Crystal, Space group, Case, Theory, Remark, Result, observed
Pd2CuSn, P4/mmm, -, r2SCAN meta-GGA, -, lattice constant a 4.011 Å; lattice constant c 3.816 Å; density 10.69 g/cm³; mean distance to the nearest neighbour 2.768 Å; shortest distance from Pd to its first shell of neighbours 2.768 Å; longest distance from Pd to its first shell of neighbours 2.836 Å, "Pd2CuSn (cabriite, Pmmm): density 10.7 g/cm³ (calculated from measured cell, X-ray)"
Mn2TiS4, Cm, -, r2SCAN meta-GGA, -, lattice constant a 13.19 Å; lattice constant b 3.537 Å; lattice constant c 6.274 Å; density 3.646 g/cm³; mean distance to the nearest neighbour 2.451 Å; β of the conventional cell 117.2 °, -
Cd2Zn3SSe4, R3m, -, HSE06 hybrid DFT, -, lattice constant a 4.111 Å; lattice constant c 50.63 Å; density 5.169 g/cm³; mean distance to the nearest neighbour 2.466 Å, -
Mg5PbSSe5, R3, -, DFT (PBEsol), -, lattice constant a 7.501 Å; lattice constant c 19.96 Å; density 3.870 g/cm³; mean distance to the nearest neighbour 2.561 Å, -
In3Al2BP6, P3m1, -, r2SCAN meta-GGA, -, lattice constant a 3.926 Å; lattice constant c 19.42 Å; density 3.811 g/cm³; mean distance to the nearest neighbour 2.329 Å, -
NbPt6Ga, P4/mmm, -, r2SCAN meta-GGA, -, lattice constant a 3.953 Å; lattice constant c 7.867 Å; density 18.01 g/cm³; mean distance to the nearest neighbour 2.776 Å, -
C4H6N4O3S2, P-1, -, r²SCAN+D3(BJ), -, lattice constant a 5.233 Å; lattice constant b 8.819 Å; lattice constant c 9.233 Å; density 1.856 g/cm³; mean distance to the nearest neighbour 1.223 Å; shortest distance from O to its first shell of neighbours 1.233 Å, "a = 5.318, b = 9.065, c = 9.43 Å (single crystal, single-crystal X-ray diffraction, on the paper's own axes)"
Mo3S2Se4, P3m1, -, r²SCAN+D3(BJ), -, lattice constant a 3.256 Å; lattice constant c 19.78 Å; density 6.108 g/cm³; mean distance to the nearest neighbour 2.485 Å, -
KZrS2, R-3m, -, r2SCAN meta-GGA, -, lattice constant a 3.745 Å; lattice constant c 22.25 Å; density 3.584 g/cm³; mean distance to the nearest neighbour 2.745 Å, "a = 3.718, c = 22.2 Å (Ia (α-NaFeO2 type), X-ray powder diffraction)"
Co2Au6Ni, Fmmm, -, r2SCAN meta-GGA, doubtful: two programs disagree under PBEsol, lattice constant a 4.082 Å; lattice constant c 11.88 Å, -
C5H4Br2OS2, C2/c, under 1 GPa, r²SCAN+D3(BJ), -, lattice constant a 14.60 Å; lattice constant b 7.772 Å; lattice constant c 7.103 Å; density 2.597 g/cm³; mean distance to the nearest neighbour 1.363 Å; shortest distance from S to its first shell of neighbours 1.734 Å, "C5H4Br2OS2 (C2/c): a = 14.903, b = 7.88, c = 7.401 Å (single crystal, 100 K, single-crystal diffraction, on the paper's own axes)"
BaCaFeN2, C2/m, -, DFT (PBEsol), -, lattice constant a 12.15 Å; lattice constant b 4.935 Å; lattice constant c 8.140 Å; density 4.649 g/cm³; mean distance to the nearest neighbour 2.090 Å; β of the conventional cell 130.1 °, -
CuAl2S3I, Cm, under uniaxial strain of +4.5% in the [100] direction, HSE06 hybrid DFT, -, lattice constant a 13.31 Å; lattice constant b 3.731 Å; lattice constant c 6.691 Å; density 3.469 g/cm³; mean distance to the nearest neighbour 2.316 Å; shortest distance from I to its first shell of neighbours 2.520 Å, -
ordered W0.75Mo0.25S2, Imm2, under 8 GPa, r²SCAN+D3(BJ), -, lattice constant a 3.112 Å; lattice constant b 23.14 Å; lattice constant c 5.390 Å; density 7.733 g/cm³; mean distance to the nearest neighbour 2.381 Å; shortest distance from W to its first shell of neighbours 2.376 Å, -
Mn6Fe3Co2Ni, Cm, (001) plane strained biaxially by +1.5%, r2SCAN meta-GGA, -, lattice constant a 9.037 Å; lattice constant b 7.412 Å; lattice constant c 8.489 Å; density 9.032 g/cm³; mean distance to the nearest neighbour 2.386 Å; shortest distance from Ni to its first shell of neighbours 2.418 Å, -
Sc5NiAg4, P4/mmm, -, r2SCAN meta-GGA, -, lattice constant a 3.304 Å; lattice constant c 17.41 Å; density 6.246 g/cm³; mean distance to the nearest neighbour 2.894 Å, -